First-principles data

crystal & symmetry & system & measured & theory & remark & result \\
\hline
Bi$_2$Si$_3$O$_9$ & P6$_3$/m & - & - & DD-RSH-CAM & - & theoretical E$_{gap}$ 6.48 eV \\
Hf$_4$SeS$_3$Te$_4$ & Cm & - & - & SevenNet-l3i5 (machine-learned potential) & doubtful: it includes the strain energy of another functional's geometry & E$_f$ -1.15 eV/atom \\
Ti$_2$N$_2$Se & P$\bar{3}$m1 & - & - & r2SCAN+D3(BJ) & - & E$_f$ -1.56 eV/atom \\
PbGe$_2$Cl$_6$ & C2/m & - & - & rev-vdW-DF2 & - & directional harmonic mean hole mass ⟨1/m$_h$*⟩⁻¹ 3.175 m0 \\
Al$_5$N$_3$As$_2$ & R3m & - & - & SG4 & doubtful: it includes the strain energy of another functional's geometry & E$_f$ -0.64 eV/atom \\
Si6H12N3OP & R3m & - & - & r2SCAN+rVV10 & - & volume 12.3 Å3/atom \\
ReSnS$_2$Se$_2$ & P$\bar{3}$m1 & - & - & LDA (VWN) & - & net magnetization 0.14 Bohr magnetons per atom \\
intermetallic La$_2$Ni$_3$ & P$\bar{3}$m1 & - & - & PBEsol+SOC & - & theoretical E$_{gap}$ 0.00 eV \\
hafnium cobalt palladium silicide (Hf$_3$Co$_2$Pd$_2$Si$_5$) & Pmm2 & - & - & DFT-PBEsol & - & E$_f$ -0.64 eV/atom \\
Ir$_2$P$_3$N & P2$_1$ & - & - & HSE03 & - & theoretical lowest direct bandgap 1.128 eV \\
Cs6O2ClBr & Cmmm & - & - & DFT-r2SCAN & - & directional harmonic mean hole mass ⟨1/m$_h$*⟩⁻¹ 1.230 m0 \\
Mn3Fe2Co & Pm & - & - & DFT-r2SCAN & - & average DOS within approximately ±0.2 eV of the Fermi level 0.575 states/eV per atom; degree of spin polarisation around E$_F$ -47.16 %; largest on-site spin moment 3.550 μ_B \\
GdC2 & C2/m & - & - & DFT-HSE06 & - & net magnetization 2.33 Bohr magnetons per atom \\
tantalum vanadium oxide (TaVO$_4$) & Pmn2$_1$ & on the lattice of TaNbO4 & - & SCAN & - & theoretical E$_{gap}$ 0.00 eV \\
Föppl-structure dilithium peroxide & - & -0.75% uniaxial strain along [1-100] & - & HSE06+BSE & - & binding energy of the first direct exciton 2.563 eV \\
Ga$_2$WOF$_5$ & I4mm & - & - & PET-OMat-S (machine-learned potential) & - & wavenumber of the lowest-lying optical phonon at the Brillouin zone centre (negative if imaginary) -69.46 cm^-1 \\
manganese platinum cobalt germanide (MnPtCoGe) & F$\bar{4}$3m & - & - & DFT-HSE06 & without LO-TO splitting & top zone-centre optical mode 238 cm^-1 \\
BeHgSnSe4 & I-4 & - & - & DFT-PBEsol & - & wavenumber of the lowest-lying optical phonon at the Brillouin zone centre (negative if imaginary) 48.92 cm^-1 \\
fct iron platinum & - & - & net moment = 1.7 μB/atom & TM & - & net magnetization 1.64 Bohr magnetons per atom \\
intermetallic Co$_2$PtNi$_4$ & Imm2 & - & - & DFT-PBEsol & - & theoretical E$_{gap}$ 0.00 eV \\
strontium carbide (Sr$_3$C) & Cmme & - & - & r2SCAN+SOC & - & average DOS within approximately ±0.2 eV of the Fermi level 1.023 states/eV per atom \\
intermetallic Ba$_2$Sr$_2$Zn & I4/mmm & +2.25% uniaxial strain along [100] & - & PET-MAD-S 1.6 (machine-learned potential) & - & volume 48.7 Å3/atom \\
titanium indium nitride (Ti$_2$InN) & R3m & -1.5% biaxial strain in the (11-20) plane & unstrained Ti2InN (Cr2AlC type, P63/mmc): band gap = 0 eV (a metal, no gap) & DFT-PBEsol & - & theoretical E$_{gap}$ 0.00 eV \\
intermetallic W$_2$Ru$_5$Al & Amm2 & on the lattice of W2Ru5Co & - & DFT-HSE06 & - & theoretical E$_{gap}$ 0.00 eV \\
CuBS$_2$ & I$\bar{4}$2d & +1.12% shear strain between [110] and [001] & CuBS2 (I-42d): optical gap = 3.61 eV (at an unstated temperature, by diffuse reflectance, on a powder) & DFT-HSE06 & - & theoretical lowest direct bandgap 2.766 eV; strain energy 0.460 meV per atom; shearing stress (τ) 0.932 GPa \\
intermetallic MgFeRh$_4$Al$_2$ & P4/mmm & - & - & MACE-MPA-0 (machine-learned potential) & - & single-crystal elastic constant C44 103.6 GPa; Poisson's ratio (Voigt–Reuss–Hill average) 0.284; polycrystalline P-wave velocity 6.188 km/s; polycrystalline shear wave velocity 3.398 km/s; Debye temperature from elastic constants 468.9 K \\
KIrSe2 & R-3m & - & - & evGW@r2SCAN & - & theoretical lowest direct bandgap 2.087 eV \\
niobium vanadium carbide (NbV$_5$C$_4$) & P4/m & - & - & DFT-r2SCAN & - & E$_f$ -0.35 eV/atom \\
barium calcium titanium oxide (Ba$_2$Ca$_4$TiO$_8$) & I4/mmm & - & - & MACE-MPA-0 (machine-learned potential) & - & bulk modulus K 88 GPa \\
Ga$_5$N$_2$P$_2$As & Imm2 & - & - & DFT-PBEsol & - & bulk modulus K 108 GPa \\
RbHg2ScTe4 & I222 & +1.5% shear strain between [010] and [100] & - & DFT-PBEsol & - & m$_e$* 0.48 m0 \\
Cd$_3$SeTe$_2$ & P$\bar{3}$m1 & - & - & DFT-HSE06 & - & theoretical E$_{gap}$ 0.00 eV \\